Simulation summary

CaRhCl6 in R-3 by r2SCAN => ρ 3.090 g/cm³, ⟨dNN⟩ 2.380 angstrom, a-axis length 6.240 angstrom, cell length c 17.00 angstrom, first-shell ⟨d⟩ at the Cl site 2.324 angstrom
C5Cl3MnO5Sn in P21/c, (001)-plane biaxial strain: -1% by rVV10 => mean atomic volume 18.9 Å³/atom; vs observed: unstrained C5Cl3MnO5Sn (P21/c): volume = 20.69 Å³/atom (diffraction)
ZrICl in P-1 by r2SCAN+D3(BJ) => mean atomic volume 27.5 Å³/atom
MnSe4TiV in Cm, 90° spin-spiral state by WC (remark: doubtful: the cell may not be fully relaxed) => energy relative to the ferromagnetically initialized state 10.53 meV per Mn atom
CdSe4Te2Zn5 in P31m by PET-MAD-S 1.6+D3(BJ) (machine-learned potential) => mean atomic volume 25.1 Å³/atom
HfFe2Al in P4/mmm, P4/mmm order with 33% unlike pairs by PBEsol => mean atomic volume 13.2 Å³/atom
Sn2GeSi5 in Cmm2 by LDA (remark: doubtful: the gap is so narrow that the bands may be inverted) => CBM effective mass 0.66 m₀
C11H7N in P21 by rVV10 => calculated electronic band gap 2.47 eV
CoO2Zn in Pmmm by PBEsol+DMFT => largest long-lived d-shell local moment in the paramagnetic state 2.868 Bohr magnetons, maximum instantaneous local moment of a d shell 2.890 Bohr magnetons
BeCd4S5 in I-4, (001)-plane biaxial strain: +2.25% by r2SCAN => calculated electronic band gap 1.91 eV
Mo2SSe7W2 in P3m1, (0001)-plane biaxial strain: +1% by LDA => CBM effective mass 0.66 m₀
Mg2O7Sb2 in C2/m by SevenNet-0 (machine-learned potential) => B0 83 GPa